TaNi6Tl (P4/mmm); r²SCAN; mean atomic volume: 12.5 Å3/atom
MgCdS2 (C2/m); PBEsol; mean atomic volume: 23.9 Å3/atom
CoMnZn4 (P4/mmm); vdW-DF2; net magnetic moment μ: 0.40 μB per atom
CdInO4Y (R3m); HSE06; calculated band gap Eg: 2.45 eV
AsBaO8PZr (Cm), -0.8% biaxial strain in the (001) plane; r²SCAN; strain energy Es: 0.766 meV per atom; average in-plane stress (tensile positive): -0.990 GPa
AgBaLi2Zn (I4mm); HSE06; ΔEf: -0.13 eV atom⁻¹
copper selenophosphate (Cu3PSe4) (I-42m); optPBE-vdW; B0: 60 GPa
AgRbS (P6_3/mmc); PBEsol+D3(BJ); ΔEf: -0.80 eV atom⁻¹
Be2CdZnSe2S2 (C2); PBEsol; vt (polycrystal): 2.772 km s⁻¹; θD from elastic constants: 344.4 K
wurtzite BAs (P63mc); DSH; calculated lowest direct bandgap: 3.042 eV; vs expt.: BAs (zinc blende, F-43m): smallest direct gap = 4.12 eV (300 K, spectroscopic ellipsometry)
HfMoS2Te2 (P3m1); r2SCAN+rVV10; min. optical phonon freq. at Γ (imag. as negative): 21.37 1/cm
AlHf4N4 (I4/m); HSE06; calculated band gap Eg: 0.00 eV
L21 Co2FeSi; PBEsol+SOC; net magnetic moment μ: 1.33 μB per atom; vs expt.: saturation moment per atom = 1.492 μB (L2_1 Heusler, 5 K, SQUID magnetometry)
NbRu3TaTi (P3m1); HSE06; density of states within about 0.2 eV of the Fermi energy: 0.768 states/eV per atom
Ga2Mg (R32); vdW-DF-cx; mean atomic volume: 18.6 Å3/atom; vs expt.: Ga2Mg (P63/mmc): volume = 19.01 Å³/atom (diffraction)
HfP2V3 (I4mm), -1.5% biaxial strain in the (110) plane; PET-OMAD-S (machine-learned potential) (remark: without LO-TO splitting); highest Γ-point phonon frequency: 439 1/cm
LaLuCu2O2Se2 (P4mm), +1% biaxial strain in the (100) plane; r²SCAN; min. optical phonon freq. at Γ (imag. as negative): 42.55 1/cm; one-third of the trace of the high-frequency dielectric tensor: 7.298; n_avg (long-wavelength limit, mean over directions): 2.702
CuNiSi2Ti (I-4m2); MACE-MPA-0 (machine-learned potential); VRH shear modulus G: 63.66 GPa; VRH Young's modulus: 167.4 GPa; elastic stiffness coefficient c11: 187.2 GPa; elastic stiffness coefficient c12: 121.3 GPa; elastic stiffness coefficient c13: 117.7 GPa; elastic stiffness coefficient c33: 290.1 GPa
ordered PbCdS1.5Te0.5 (Pm); HSE06; min. optical phonon freq. at Γ (imag. as negative): 25.96 1/cm
ZrO2 (C2/m), on the lattice of TiO2; HSE06; calculated band gap Eg: 5.60 eV; vs expt.: unstrained ZrO2 (phase not stated): band gap = 5.8 eV
CuSiSr (P4/nmm); MACE-MPA-0 (machine-learned potential); ΔEf: -0.31 eV atom⁻¹
ordered GaAs0.8Sb0.2 (I-4); HSE06; calculated lowest direct bandgap: 1.182 eV
ordered CsYMg0.5Cd0.5Se3 (Amm2), on the lattice of Cs2Y2MgZnSe6; PBEsol (remark: without LO-TO splitting); highest Γ-point phonon frequency: 337 1/cm
FInMoO4 (C2/m), -3% uniaxial strain along [001]; r²SCAN; mean atomic volume: 16.8 Å3/atom